| Crystal | Space group | Method | Volume [Å³/atom] | experimental value |
|---|---|---|---|---|
| Mg3Te2I2 | R-3m | r²SCAN | 30.5 | - |
| L12 Mg$_3$In | - | r²SCAN | 22.2 | - |
| A15 Zr$_3$Sn | - | r²SCAN | 22.4 | volume 22.31 Å³/atom (diffraction) |
| LaTiO2N | I212121 | r²SCAN | 12.3 | - |
| Nd2MgHfO6 | P21/c | r²SCAN | 12.8 | - |
| Sn$_2$O$_2$I | I4/mmm | r2SCAN+rVV10 | 19.5 | - |
| Ti3Cu2CdGa6 | P4/mmm | vdW-DF-cx | 14.9 | - |
| Hf$_2$Ti$_6$N$_8$Te | Cmmm | r²SCAN | 13.3 | - |
| Re2PtC | P63/mmc | r²SCAN | 12.5 | - |
| WSb$_{11}$As$_{12}$Te$_{36}$ | Pm | r2SCAN+rVV10 | 31.1 | - |
| AgBi9Nb4W4O36 | Pm | r²SCAN | 13.8 | - |
| Li$_{15}$CuNi$_4$(PO$_4$)$_8$ | P1 | r2SCAN+U | 10.7 | - |
| WTeSe | Pnma | r2SCAN+rVV10 | 23.6 | - |
| LaCo4Si3P9 | R3 | r2SCAN+rVV10 | 14.1 | - |
| W$_6$Re$_8$Os | P4$_2$/mnm | r²SCAN | 15.3 | - |
| HgGeSiO5 | C2/c | r²SCAN | 11.2 | - |
| HgCdIn$_6$Ge$_6$Sb$_2$O$_{28}$ | P1 | r²SCAN | 11.0 | - |
| ZrSi | I4$_1$/amd | r²SCAN | 17.6 | ZrSi (Cmcm): volume 17.49 Å³/atom (diffraction) |
| MnFe$_4$NiAl$_4$ | R3m | r²SCAN | 12.5 | - |
| HgSCl | P-3m1 | r2SCAN+rVV10 | 28.6 | - |
| CsK$_2$Sc$_9$Te$_{12}$ | C2/m | r2SCAN+rVV10 | 29.0 | - |
| BaLaAlHfO$_6$ | F-43m | r²SCAN | 12.6 | - |
| Ti3B4C2 | R-3m | r²SCAN | 9.0 | - |
| As$_2$Se$_3$ | Pna2$_1$ | r2SCAN+D4 | 28.4 | As2Se3 (P21/c): volume 25.93 Å³/atom (diffraction) |
| MnCoNiGe | P4/nmm | r²SCAN | 11.8 | - |
| CaSnTe$_2$ | P4/nmm | HSE06+D3 | 30.6 | - |
| Al$_4$Nb$_3$O$_{14}$ | P-1 | r²SCAN | 10.3 | - |
| K4CuCl5 | C2/m | r2SCANh | 30.9 | - |
| In$_{23}$TcAs$_7$Te$_{24}$Se | Cm | r2SCAN+rVV10 | 33.5 | - |
| SrWO$_4$ | I4$_1$/amd | r2SCAN+rVV10 | 16.6 | - |
| CaZrSb | P4/nmm | r2SCAN+rVV10 | 26.5 | - |
| BeHfTe | P4/nmm | r²SCAN | 22.5 | - |